Computed values

| Compound | Symmetry | Case | Theory | Remark | Result | measured |
|---|---|---|---|---|---|---|
| NaN3 | R-3m | - | DD-r²SCANH | - | excess of the least direct gap over the band gap by DD-r2SCANH 0.51 eV | - |
| Cs2RbKCl4 (cesium rubidium potassium chloride) | #123 | - | r²SCAN+rVV10 | - | density 3.53 g/cm³; energy above competing phases 34 meV/atom; cohesive energy 3.35 eV/atom | - |
| intermetallic Nb3Mo3Al2 | #155 | - | r²SCAN+rVV10 | - | volume 16 Å³ per atom | - |
| LiCu3Ti5O6 (lithium copper titanium oxide) | #107 | - | r2SCAN | - | energy of formation -2.1 eV per atom | - |
| beta-bismuth niobate | - | - | r2SCAN | - | volume 14 Å³ per atom | volume 13.55 Å³/atom (diffraction) |
| zinc thioaluminate | #160 | - | r²SCAN+rVV10 | - | theoretical band gap 0.3 eV | ZnAl2S4 (Fd-3m): band gap 3.5 eV (single crystal, 300 K, optical absorption edge) |
| L12 LuPd3 | - | - | r2SCAN | - | resistivity at 300 K of a square wire 8 nm wide in r2SCAN 19.8 μΩ cm | - |
| Sn2SeI2 | P-3m1 | - | r²SCAN+rVV10 | - | net moment 0.0 μB per atom | - |
| KCuAu2S2 | P21/m | - | r2SCAN | without LO-TO splitting | top optical phonon 405 cm⁻¹ | - |
| NaGa(SO4)2 | #12 | - | r2SCAN | without LO-TO splitting | top optical phonon 1315 cm⁻¹ | - |
| Ta3Fe2OsSb3 | I-4m2 | - | r2SCAN | - | net moment 0.0 μB per atom | - |
| tetragonal MnFeAs | - | - | r2SCAN | - | volume 15 Å³ per atom | volume 14.00 Å³/atom (diffraction) |
| Li2Pt2H3 | Cmmm | - | r2SCAN | - | phonon-limited resistivity at 300 K along the best direction 2.46 μΩ cm; ratio of the highest to the lowest resistivity by direction 3.04; phonon-limited resistivity at 77 K by Ziman's formula in r2SCAN 0.47 μΩ cm; rise of the phonon-limited resistivity with temperature at 300 K in r2SCAN 0.491 % per K; Drude lifetime of the electrons at 300 K in r2SCAN 19.4 fs; plasma energy in r2SCAN 7.75 eV | - |
| Li8ZrO6 (lithium zirconium oxide) | #148 | - | r2SCAN | - | energy of formation -2.4 eV per atom | formation enthalpy -3564.8 kJ/mol (298 K) |
| lithium hexafluorozirconate | #15 | temperature: 300 | r2SCAN | - | lattice thermal conductivity in its best direction at 300 K by the Boltzmann equation in r2SCAN 2.69 W/(m K); mean lattice thermal conductivity with one isotope of each element at 300 K by the Boltzmann equation in r2SCAN 2.21 W/(m K); share of the heat-carrying phonons' scattering that is by four-phonon collisions at 300 K by the Boltzmann equation in r2SCAN 12 %; free path beyond which half of the heat is carried at 300 K by the Boltzmann equation in r2SCAN 7.1 nm | - |
| Mg5Sb2Te2 | R-3m | - | r²SCAN, averaged at 300 K | - | mean hole mass 0.73 mₑ | - |
| RbBaIrH6 (rubidium barium iridium hydride) | #216 | - | HSE06 | - | theoretical least direct gap 4.41 eV | - |
| intermetallic RhBe2 | #227 | - | r2SCAN | - | logarithmic mean energy of the phonons that couple in r2SCAN 27.3 meV; London penetration depth without defects in r2SCAN 40 nm; coherence length without defects in r2SCAN 1511 nm; product of λ and the phonons' mean square energy in r2SCAN 550 meV² | - |
| LiSn2 | P4/mmm | - | r²SCAN, for the best-conducting or the mean polarisation | - | energy of the lowest plasmon for the best-conducting or the mean polarisation 13.72 eV | - |
| CsTl2TaSe4 (cesium thallium tantalum selenide) | #121 | - | r²SCAN+rVV10 | - | net moment 0.0 μB per atom | - |
| LuSeCl | #59 | - | r²SCAN+rVV10 | - | energy of formation -2.3 eV per atom | - |
| NaZnP (sodium zinc phosphide) | #62 | - | r2SCAN | - | mean electron mass 0.40 electron masses | - |
| Cu2ZnSiTe4 | #31 | - | r²SCAN, of the electrons alone, at long wavelengths | - | refractive index 3.194; birefringence 0.109 | - |
| Mn2Pt4P (manganese platinum phosphide) | #139 | - | r2SCAN | - | net moment 0.0 μB per atom | - |
| intermetallic K4In13Bi10 | #217 | - | r²SCAN+rVV10 | - | volume 36 Å³ per atom | - |
| indium oxyhydroxide | #31 | - | HSE06 | - | theoretical band gap 3.5 eV | optical gap 3.7 eV (at an unstated temperature, by diffuse reflectance, on a powder) |
| LaSiH | #63 | - | r²SCAN+rVV10 | - | spin polarisation of the current, negative for the minority spin 0.0 %; root-mean-square Fermi velocity 5.47 10⁵ m/s; lowest plasma frequency of any direction 2.24 eV; resistivity times mean free path 41.5 10⁻¹⁶ Ω m²; resistivity times mean free path, along the best axis 33.0 10⁻¹⁶ Ω m²; resistivity times mean free path, along the worst axis 51.9 10⁻¹⁶ Ω m² | - |
| TaHgPbBi | P4/nmm | - | r2SCAN | - | energy of formation 0.1 eV per atom | - |
| InGeTe | #166 | - | r²SCAN with spin-orbit coupling | - | inversion energy by r2SCAN (negative if inverted) -0.35 eV | - |
| CsNb9S18 (cesium niobium sulfide) | #187 | - | PBEsol | - | volume 27 Å³ per atom | - |
| YTiO3Cl | #12 | - | r2SCAN | - | energy of formation -3.4 eV per atom | - |
| Rb2KNaTe4 (rubidium potassium sodium telluride) | #187 | - | PBE | - | net moment 0.0 μB per atom | - |